With PET-OMAD-S (machine-learned potential), we obtain for GeHf3O8 in P2/m (remark: without LO-TO splitting) a highest optical phonon frequency at Γ of 781 cm⁻¹. With HSE06, we obtain for ZnNaCsO2 in C2/c (remark: without LO-TO splitting) a highest optical phonon frequency at Γ of 508 cm⁻¹. Calculations on Zr6MoTi2N3 in C2/m (uniaxial [010] strain of -1%) with PBEsol (remark: without LO-TO splitting) yield a highest optical phonon frequency at Γ of 697 cm⁻¹. Calculations on GaYCu2S4 in I-4 (at the lattice parameters of Cu2InGaS4) with r²SCAN (remark: without LO-TO splitting) yield a highest optical phonon frequency at Γ of 366 cm⁻¹. Calculations on TaRhNi in P63/mmc with PET-OMat-S (machine-learned potential) (remark: without LO-TO splitting) yield a highest optical phonon frequency at Γ of 253 cm⁻¹. Calculations on NiAs-type niobium(II) sulfide (under uniaxial strain of +2% in the [1-100] direction, other dimensions fixed) with r²SCAN (remark: without LO-TO splitting) yield a highest optical phonon frequency at Γ of 366 cm⁻¹. With PBEsol, we obtain for ordered Ge0.2Si0.8 in I-4m2 (pressurized to 1.5 GPa) (remark: without LO-TO splitting) a highest optical phonon frequency at Γ of 502 cm⁻¹. With PET-OMat-S (machine-learned potential), we obtain for Sc3Na2CsSe6 in Cm (remark: without LO-TO splitting) a highest optical phonon frequency at Γ of 272 cm⁻¹. With rVV10, we obtain for CdI2-type hafnium(IV) sulfide (pressurized to 4 GPa) (remark: without LO-TO splitting) a highest optical phonon frequency at Γ of 344 cm⁻¹. Measurements on HfS2 (1T, P-3m1) at ambient pressure find a highest zone-centre phonon of 337.4 cm⁻¹ (single crystal, 300 K, Raman scattering). Calculations on Sc4PSe3 in Pm-3m ((111) in-plane biaxial strain of +2%, no out-of-plane cell relaxation) with PET-OMAD-S (machine-learned potential) (remark: without LO-TO splitting) yield a highest optical phonon frequency at Γ of 274 cm⁻¹. Calculations on InCd2KSe4 in I-42m ((001) in-plane biaxial strain of +3%, no out-of-plane cell relaxation) with PBEsol (remark: doubtful: it relaxed to a cell whose proportions differ from the given one's by over 8%; without LO-TO splitting) yield a highest optical phonon frequency at Γ of 195 cm⁻¹. Calculations on BaPd2Sn2 in C2/m (+1.6% uniaxial strain along [100]) with r²SCAN (remark: without LO-TO splitting) yield a highest optical phonon frequency at Γ of 180 cm⁻¹. Calculations on Hf3B4 in Immm with PET-OMat-S (machine-learned potential) (remark: without LO-TO splitting) yield a highest optical phonon frequency at Γ of 704 cm⁻¹. Calculations on W3Mo5 in P4mm with EAM (force field) (remark: without LO-TO splitting) yield a highest optical phonon frequency at Γ of 240 cm⁻¹. With optPBE-vdW, we obtain for BiAg2AsO6 in C2 (remark: without LO-TO splitting) a highest optical phonon frequency at Γ of 578 cm⁻¹. With PET-OMAD-S (machine-learned potential), we obtain for RbLi2YCl6 in R-3 (remark: without LO-TO splitting) a highest optical phonon frequency at Γ of 316 cm⁻¹. Calculations on Ru4NbHfTi2 in P4/mmm with PBEsol (remark: without LO-TO splitting) yield a highest optical phonon frequency at Γ of 300 cm⁻¹. With r²SCAN, we obtain for Al3Ga2InSb6 in P3m1 (under biaxial strain of +1% in the (11-20) plane) (remark: without LO-TO splitting) a highest optical phonon frequency at Γ of 322 cm⁻¹. With PBEsol, we obtain for NiCr4AgSe8 in F-43m (remark: doubtful; without LO-TO splitting) a highest optical phonon frequency at Γ of 275 cm⁻¹. Calculations on ordered In0.8Ga0.2P0.4As0.6 in R3m with PBEsol (remark: without LO-TO splitting) yield a highest optical phonon frequency at Γ of 323 cm⁻¹. Calculations on YLu2F3Br6 in C2/m with HSE06+D3(BJ) (remark: without LO-TO splitting) yield a highest optical phonon frequency at Γ of 523 cm⁻¹. Calculations on ZnCd3Mg2Te6 in C222 with r²SCAN (remark: without LO-TO splitting) yield a highest optical phonon frequency at Γ of 261 cm⁻¹. Calculations on La2PTe in P4/mmm with PET-OMat-S (machine-learned potential) (remark: without LO-TO splitting) yield a highest optical phonon frequency at Γ of 190 cm⁻¹. Calculations on CaMgBa2Se4 in P2/m with r2SCAN+D3(BJ) (remark: without LO-TO splitting) yield a highest optical phonon frequency at Γ of 225 cm⁻¹.